Computed values

Formula	Space group	System	experimental value	Theory	Remark	Work function Φ [eV]
YPtP	P-6m2	(11-20) surface, 12.2 Å film	-	r²SCAN	-	4.04
GaRh3(111) surface	Pm-3m	thickness t = 6.6 Å	-	r²SCAN	-	4.88
InPt3Rh	-	(001) thin film, approximately 8 Å in thickness, {110}-oriented with respect to the parent tetragonal axes	-	r²SCAN	-	5.07
AlB2(10-11) surface	P6/mmm	thickness t = 14.2 Å	-	HSE06	doubtful	4.38
Fe2IrRh6(001) surface	C2/m	thickness t = 6.4 Å	-	PBEsol	-	5.10
Cs3O4Pt(100) surface	I4/mmm	thickness t = 16.8 Å	-	HSE06	-	4.55
PdRuSc2(110) surface	P4/mmm	thickness t = 4.6 Å	-	PBEsol	-	3.87
Mo6Ta(11-20) surface	R-3	thickness t = 17.6 Å	-	r2SCAN+SOC	-	4.25
AgBaSb	-	(100) thin film, slab thickness of about 7 Å, indexed in the ordered cell, Ag atoms nearest the surface replaced with Li	-	r²SCAN	-	3.14
MnMoV2	-	(110) thin film, ~8 Å thick, outermost Mn replaced by Co	-	r²SCAN	-	4.68
CaInMg(10-10) surface	P-62m	thickness t = 20.7 Å	-	HSE06	-	3.12
Co2Ni2Pt	-	(10-11) thin film, slab thickness of about 9 Å, indexed in the ordered cell, Co atoms nearest the surface replaced with Pd	-	HSE06	doubtful	4.67
Ge2LaRhZn(100) surface	I-4m2	thickness t = 8.3 Å	-	HSE06	-	3.59
SbTh	-	(110) thin film, ~11 Å thick, outermost Th replaced by La	-	HISS	-	3.77
AgRhSr4	-	(010) thin film, slab thickness of about 14 Å, indexed in the ordered cell, Sr atoms nearest the surface replaced with Ba	-	HSE06	-	2.42
CaRu4Sn6	I-42m	(001) surface, 4.9 Å film	-	PBEsol	-	4.46
BiO2(110) surface	C2/c	thickness t = 15.4 Å	-	r²SCAN	-	5.38
CuIn2Pd8	-	(100) thin film, ~13 Å thick, indexed on the ordered crystal's axes	-	r²SCAN	-	4.43
Pd4Sc2YZn(11-20) surface	R-3m	thickness t = 11.4 Å	-	HISS	-	3.58
Ta2AlO6	P42/mnm	(001) surface, 8.9 Å film	-	r²SCAN	-	4.27
CY2 electride(11-20) surface	R-3m	thickness t = 10.7 Å	CY2 (R-3m): work function 2.9 eV (polycrystal, photoelectron spectroscopy)	HSE06	-	2.73
C3CrMoW(11-20) surface	P3m1	thickness t = 7.1 Å	-	PBEsol	-	4.48
Zr2NbAg	-	(110) film, about 7 Å thick	-	HSE06	-	4.14
Ga2Ti(001) surface	I41/amd	thickness t = 12.1 Å	-	vdW-DF-cx	-	3.90